{"formula": "HfWO5", "sg": "I4mm", "xc": "HSEsol", "calculated lowest direct bandgap [eV]": 2.886}
{"formula": "InAlAsN", "sg": "Pmm2", "case": "+0.75% biaxial strain in the (001) plane", "xc": "PET-OMAD-S (machine-learned potential)", "remark": "doubtful: it relaxed to a cell whose proportions differ from the given one's by over 8%", "volume per atom [Å³/atom]": 18.3}
{"formula": "monoclinic GaIn10Sn", "sg": "C2", "xc": "PET-OMAD-S (machine-learned potential)", "volume per atom [Å³/atom]": 25.2}
{"formula": "monoclinic MoSe8Sn2V", "sg": "Pm", "case": "-0.8% isotropic strain within the (001) plane", "xc": "rev-vdW-DF2", "density of states within about 0.4 eV of the Fermi energy [states/eV per atom]": 0.398, "strain energy per atom [meV/atom]": 0.677, "direction-averaged in-plane stress σ_ip (positive for tension) [GPa]": -0.535}
{"formula": "orthorhombic GaLiS2", "sg": "Pmn21", "xc": "PBEsol", "volume per atom [Å³/atom]": 20.3, "measured": "GaLiS2 (Pna21): volume = 20.01 Å³/atom (diffraction)"}
{"formula": "sinoite (N2OSi2)", "case": "+2% [001] uniaxial strain", "xc": "PBEsol", "volume per atom [Å³/atom]": 12.2, "measured": "unstrained N2OSi2 (Cmc21): volume = 11.76 Å³/atom (diffraction)"}
{"formula": "2H-WSe2", "sg": "P63/mmc", "case": "-3.6% uniaxial strain along [0001]", "xc": "MACE-MPA-0+D3(BJ) (machine-learned potential)", "remark": "without LO-TO splitting", "maximum zone-center phonon frequency (no LO-TO splitting) [cm⁻¹]": 294, "measured": "unstrained WSe2 (P63/mmc): highest zone-centre phonon = 310 cm⁻¹ (resonant Raman scattering)"}
{"formula": "2H-AsIn", "xc": "PBEsol", "volume per atom [Å³/atom]": 28.3, "measured": "AsIn (F-43m): volume = 27.79 Å³/atom (diffraction)"}
{"formula": "ScB7N8", "sg": "Imm2", "xc": "PET-OMAD-S (machine-learned potential)", "remark": "doubtful: it includes the strain energy of another functional's geometry", "E_form [eV per atom]": -0.80}
{"formula": "CsCl-type LiPb", "case": "-3.6% [110] uniaxial strain", "xc": "PET-MAD-S 1.6 (machine-learned potential)", "strain energy per atom [meV/atom]": 2.764, "stress along the uniaxial loading direction (positive for tension) [GPa]": -1.092}
{"formula": "wurtzite InN", "sg": "P63mc", "case": "-2.25% biaxial strain in the (0001) plane", "xc": "PET-OMat-S+D3(BJ) (machine-learned potential)", "volume per atom [Å³/atom]": 15.3, "measured": "unstrained InN (P63mc): volume = 15.39 Å³/atom (diffraction)"}
{"formula": "rhombohedral Ca4CrO12Re2", "sg": "R-3m", "xc": "PBE+U", "maximum site-projected spin moment [μB]": 2.730}
{"formula": "orthorhombic As2Ga4PSb", "sg": "Amm2", "case": "-2% [010] uniaxial strain", "xc": "PBE", "volume per atom [Å³/atom]": 24.3}
{"formula": "orthorhombic ordered Zr0.75Hf0.25O2", "sg": "Pmm2", "case": "+3% [001] uniaxial strain, lateral dimensions fixed", "xc": "RPBE", "harmonic mean of the directional hole effective masses [m₀]": 1.311}
{"formula": "HfTi3O8", "sg": "C2/m", "case": "+1% biaxial strain in the (100) plane", "xc": "PBEsol", "longest Ti–X distance (X = first-shell neighbor) [Å]": 2.011, "ε_⊥ (normal to the (100) plane) [%]": -1.288}
{"formula": "orthorhombic BiNb2O10Ta", "sg": "Amm2", "case": "constrained to the TaNb2VO10 lattice", "xc": "r2SCAN", "remark": "doubtful", "harmonic mean of the directional hole effective masses [m₀]": 1.695}